Computed values

- w-AlN, -1.5% [11-20] uniaxial strain: PBE+D3(BJ) calculated Eg 4.1 eV [experiment: unstrained AlN (wurtzite, P63mc): band gap = 6.2 eV (300 K, direct)]
- Au3Fe in C2/m: PBE calculated Eg 0.0 eV
- tetragonal NbRu, P = 10 GPa: PBE calculated Eg 0.0 eV
- tetragonal HfZr3S8 in P-4m2: r2SCAN calculated Eg 1.2 eV
- orthorhombic Sr2ZrTiO6 in Amm2, P = 2 GPa: PBEsol calculated Eg 2.7 eV
- GaAl3N4 in Cm: r2SCAN calculated Eg 3.9 eV [experiment: Al0.75Ga0.25N (alloy, wurtzite, P63mc): band gap = 5.25 eV (film, 300 K, deep-UV photoluminescence)]
- trigonal InGaPAs in P3m1, biaxial ε∥ = -2.4%, (0001) plane: HSE03 calculated Eg 0.6 eV
- LiTaO3 in Cmcm: PBEsol calculated Eg 3.7 eV [experiment: LiTaO3 (R3c): band gap = 4.7 eV]
- tetragonal Li2PbIn in P4/mmm: PBE calculated Eg 0.0 eV
- Cr2WMoN4 in Pmm2, -0.75% biaxial strain in the (001) plane: r2SCAN calculated Eg 0.0 eV
- PtS in P42/mmc, +5.4% shear strain between [110] and [001]: r2SCAN calculated Eg 0.7 eV [experiment: unstrained PtS (P42/mmc): optical gap = 0.8 eV (298 K)]
- rhombohedral ScIn2AlO6 in R3, P = 5 GPa: HSE06 calculated Eg 4.7 eV
- orthorhombic ZrNbAg2 in Amm2: PBE calculated Eg 0.0 eV
- alpha-GeTe in R3m, +1.6% biaxial strain in the (11-20) plane: HSE03 calculated Eg 0.4 eV [experiment: unstrained GeTe (distorted rock salt, R3m): band gap = 0.6 eV]
- rhombohedral Pd2Fe3 in R-3m: PBE calculated Eg 0.0 eV
- rhombohedral CdMg4S3Se2 in R3m: PBEsol calculated Eg 2.1 eV
- monoclinic InGa5P6 in Cm: LDA calculated Eg 1.2 eV
- NbW2Ge3Si3 in I4mm, +2% biaxial strain in the (100) plane: r2SCAN+rVV10 calculated Eg 0.0 eV
- hexagonal WSn2 in P6422, in the CrSn2 lattice: r2SCAN calculated Eg 0.0 eV
- Pb2ScTaO6 in Pmm2: HSE06 calculated Eg 3.5 eV
- tetragonal TaO2 in P42/mnm, in the HfO2 lattice: PBEsol calculated Eg 0.0 eV [experiment: TaO2 (P42/mnm): band gap = 0.3 eV (film, spectroscopic ellipsometry)]
- orthorhombic Mn2Fe3Ni7 in Fmmm, biaxial ε∥ = -1%, (001) plane: LDA calculated Eg 0.0 eV
- rhombohedral perovskite KNbO3, biaxial ε∥ = +0.8%, (0001) plane: HSE06@PBE calculated Eg 4.3 eV
- defect chalcopyrite HgGa2S4 in I-4: HSE06@PBE calculated Eg 2.5 eV [experiment: band gap = 2.84 eV (defect chalcopyrite, 298 K)]
- tetragonal MgHfO3 in I4/mcm: LDA calculated Eg 2.1 eV
- triclinic PbV2P4O14 in P-1: PBE calculated Eg 0.2 eV
- Y2TaNbO8 in P2, at 12 GPa: r2SCAN calculated Eg 4.0 eV
- orthorhombic Mg3PAs in Pmm2, biaxial ε∥ = +2%, (001) plane: GW (G0W0 from PBE) calculated Eg 1.9 eV
- monoclinic CdZn3O4 in Cm: WC calculated Eg 0.2 eV [experiment: CdZn3O4 (alloy, P63mc): band gap = 2.46 eV (film, near-band-edge luminescence)]
- tetragonal Ba2ZrTiO6 in P4/mmm, -2% [001] uniaxial strain: HSE06 calculated Eg 3.7 eV [experiment: unstrained Ba2ZrTiO6 (alloy, Pm-3m): band gap = 3.3 eV (diffuse reflectance)]
- rhombohedral TiNiSi4 in R-3m, +1% strain along the [11-20] axis, no transverse cell relaxation: PBE calculated Eg 0.0 eV
- orthorhombic ScTaO4 in Cmmm, in the AlTaO4 lattice: GW (G0W0 from PBEsol) calculated Eg 4.3 eV